Zn<sub>5</sub>Co (Cmmm, #65) was studied in DFT (r2SCAN), where its E<sub>form</sub> equals 0.00 eV/atom.
Within r²SCAN+U+rVV10, CrOF (Pmmn) is found to have an E<sub>form</sub> of -2.64 eV/atom.
Within r²SCAN+U, NiTe<sub>6</sub>O<sub>13</sub> (R-3, #148) is found to have an E<sub>form</sub> of -1.17 eV/atom. As measured, it has a formation enthalpy of -2198 kJ/mol (at 298 K, by acid-solution calorimetry).
SrCo<sub>2</sub>(HAsO<sub>4</sub>)(AsO<sub>4</sub>)(OH)·H<sub>2</sub>O (P2<sub>1</sub>/c, #14) was studied in r²SCAN+U, where its E<sub>form</sub> equals -1.62 eV/atom.
In<sub>2</sub>Sc<sub>3</sub> (R-3m, #166) was studied in DFT (r2SCAN), where its E<sub>form</sub> equals -0.46 eV/atom.
Within r²SCAN+rVV10, GaInCdTeSe<sub>3</sub> (P1, #1) is found to have an E<sub>form</sub> of -0.65 eV/atom.
Pt<sub>3</sub>Ni<sub>4</sub>Fe (Immm, #71) was studied in DFT (r2SCAN), where its E<sub>form</sub> equals -0.18 eV/atom.
Within r²SCAN+U+rVV10, Al<sub>2</sub>MnI<sub>6</sub>Br<sub>2</sub> (C2/m, #12) is found to have an E<sub>form</sub> of -0.89 eV/atom.
Within DFT (r2SCAN), In<sub>3</sub>V<sub>2</sub>Zr<sub>4</sub>C<sub>3</sub> (C2/c, #15) is found to have an E<sub>form</sub> of -0.65 eV/atom.
Within DFT (r2SCAN), CdAgLa (P-6m2, #187) is found to have an E<sub>form</sub> of -0.36 eV/atom.
Within r²SCAN+U, Li2CoCr2O6 (C2/m) is found to have an E<sub>form</sub> of -2.01 eV/atom.
Within DFT (r2SCAN), Sn<sub>3</sub>AgBa (I4mm, #107) is found to have an E<sub>form</sub> of -0.44 eV/atom.
C<sub>13</sub>H<sub>16</sub>ClCuN<sub>3</sub>O<sub>3</sub> (P-1, #2) was studied in r²SCAN+rVV10, where its E<sub>form</sub> equals -0.28 eV/atom.
Within DFT (r2SCAN), Ga<sub>4</sub>PdRuY<sub>2</sub> (Amm2, #38) is found to have an E<sub>form</sub> of -0.72 eV/atom.
Cs2NbF6 (Cmcm) was studied in DFT (r2SCAN), where its E<sub>form</sub> equals -3.28 eV/atom.
Within r²SCAN+U, CrMn<sub>2</sub>Li<sub>5</sub>O<sub>8</sub> (C2/m, #12) is found to have an E<sub>form</sub> of -2.20 eV/atom.
Within DFT (r2SCAN), Zn<sub>3</sub>Pd<sub>13</sub> (Amm2, #38) is found to have an E<sub>form</sub> of -0.26 eV/atom.
Within r²SCAN+rVV10, TiLaSb<sub>3</sub> (Pbcm, #57) is found to have an E<sub>form</sub> of -0.89 eV/atom.
Within DFT (r2SCAN), Ag2Mg(SeO3)2 (C2/m) is found to have an E<sub>form</sub> of -1.04 eV/atom.
Within DFT (r2SCAN), PdEu<sub>2</sub>Ge (Amm2, #38) is found to have an E<sub>form</sub> of -0.74 eV/atom.
Ra(OH)2·3H2O (Pnma) was studied in r²SCAN+rVV10, where its E<sub>form</sub> equals -1.40 eV/atom.
Within DFT (r2SCAN), PdAc<sub>2</sub>RaO<sub>5</sub> (P4/mbm, #127) is found to have an E<sub>form</sub> of -2.81 eV/atom.
Within DFT (r2SCAN), Ba<sub>2</sub>SbO<sub>2</sub>Se<sub>2</sub> (I4/mmm, #139) is found to have an E<sub>form</sub> of -1.93 eV/atom.
LuZrGe4 (Amm2) was studied in DFT (r2SCAN), where its E<sub>form</sub> equals -0.62 eV/atom.